Simulation summary

compound  symmetry  case  theory  remark  theoretical direct band gap [eV]  measured
monoclinic ordered GaP$_{0.5}$As$_{0.5}$  Cm, monoclinic  -  GW (G0W0 from PBEsol)  -  1.611  GaP0.5As0.5 (alloy, F-43m): smallest direct gap 2.04 eV (polycrystal, 1e+17 carriers per cm³, 300 K, electroreflectance)
rhombohedral Cs$_6$OI$_4$  R$\bar{3}$c, rhombohedral  -  DFT-PBEsol  -  2.134  -
cubic Mg$_2$GeO$_4$  Fd$\bar{3}$m, cubic  (110)-plane biaxial strain: +2%  DFT-PBEsol  -  2.893  Mg2GeO4 (spinel, Fd-3m): optical gap 5.1 eV (film, spectroscopic ellipsometry)
tetragonal PbGeTi$_2$O$_6$  P4/mmm, tetragonal  at 20 gigapascals  DFT-PBE  -  1.761  -
HfZrTi2O8  Pm  +1.6% biaxial strain in the (001) plane, other dimensions held  DFT-PBE  -  3.267  -
trigonal magnesium cadmium zinc oxide Mg$_2$CdZn$_3$O$_6$  P3m1, trigonal  -  HSE06@PBE  -  2.828  -
Al2S3  Cc  -  GW (G0W0 from PBE)  -  4.443  Al2S3 (P61): band gap 4.1 eV
trigonal GaInPAs  P3m1, trigonal  -  DFT-r2SCAN  -  0.162  -
Be2YN2Cl  P-6m2  -1.6% biaxial strain in the (0001) plane  HSE06@PBE  -  2.706  -
trigonal AlB$_3$N$_2$P$_2$  P3m1, trigonal  -  GFN1-xTB (tight binding)  doubtful: the gap is so narrow that the bands may be crossed or inverted  0.092  -
rhombohedral ordered Cs$_{0.5}$K$_{0.5}$Cl  R$\bar{3}$m, rhombohedral  (0001)-plane biaxial strain: +1%  PBE0@PBE  -  7.074  -
orthorhombic Pb$_2$Cs$_2$Br$_3$I$_3$  Pmmm, orthorhombic  at 0.5 gigapascals  HSE06@PBE  -  1.531  Pb2Cs2Br3I3 (alloy, Pnma): band gap 2.17 eV (film, 295 K, optical absorption)
orthorhombic GaAl$_3$Sb$_2$As$_2$  Cmm2, orthorhombic  +3.6% biaxial strain in (001), no Poisson relaxation  HSE06@PBE  -  0.870  -
trigonal ordered HfSe$_{0.5}$Te$_{1.5}$  P3m1, trigonal  -  r²SCAN+rVV10  doubtful: the gap is so narrow that the bands may be crossed or inverted  0.709  -
tetragonal calcium zinc titanium oxide CaZnTi$_2$O$_6$  P4/mmm, tetragonal  -  DFT-PBE  -  1.169  -
trigonal InBN$_2$  P3m1, trigonal  -  PBE0@PBE  -  2.543  -
wurtzite CdTe  P6$_3$mc, hexagonal  -  PW91  -  0.734  CdTe (wurtzite, P63mc): band gap 1.53 eV (nanostructure, micro-photoluminescence)
calcite-type NiCO$_3$  -  -  MS2  -  3.125  -
tetragonal Ge$_2$ZrTiO$_6$  P4/mmm, tetragonal  -  DFT-r2SCAN  -  1.799  -
cubic TiPbO$_3$  Pm$\bar{3}$m, cubic  Pm-3m starting model  RPBE  -  1.549  -
trigonal hafnium tin oxide HfSnO$_4$  P$\bar{3}$m1, trigonal  (0001)-plane biaxial strain: -2%  HSE06@PBE  -  4.223  -
Ruddlesden-Popper SnSr$_2$O$_4$  I4/mmm, tetragonal  (110)-plane biaxial strain: +0.8%  HSE06@PBE  -  4.747  unstrained SnSr2O4 (Cmce): optical gap 4.6 eV (roughly, at an unstated temperature, by optical absorption)
orthorhombic strontium titanium tin oxide Sr$_2$TiSnO$_6$  Pmm2, orthorhombic  -  DFT-PBE  -  2.962  -
α-NaOH  -  uniaxial strain ε = -1.5% along [010]  HSE06@PBE  -  4.625  -
NbMo₂ReS₈  -  freestanding sheet, under an in-plane biaxial strain of +1%  DFT-HSE06  -  1.636  -
cubic SnSe$_2$O$_6$  Pa$\bar{3}$, cubic  uniaxial strain ε = -1.5% along [001]  DFT-r2SCAN  -  3.814  -
rhombohedral scandium gallium aluminum oxide Sc$_2$GaAlO$_6$  R3, rhombohedral  -  WC  -  4.457  -
rhombohedral zinc indium aluminum oxide Zn$_2$InAl$_3$O$_8$  R$\bar{3}$m, rhombohedral  at 4 gigapascals  DFT-PBE  -  2.949  -
wurtzite BeTe  -  uniaxial strain ε = -0.75% along [11$\bar{2}$0]  DFT (LDA)  -  2.823  unstrained BeTe (F-43m): smallest direct gap 4.1 eV (298 K)
alpha-MgSO$_4$  -  uniaxial strain ε = -2.25% along [010]  DFT-PBEsol  -  5.743  -
tetragonal barium calcium tin oxide BaCaSn$_2$O$_6$  P4/mmm, tetragonal  -  DFT-PBE  -  1.594  -
monoclinic sodium niobium oxide NaNbO$_3$  Pm, monoclinic  -  DFT-PBEsol  -  2.890  NaNbO3 (Pbcm): smallest direct gap 4.45 eV (295 K, spectroscopic ellipsometry)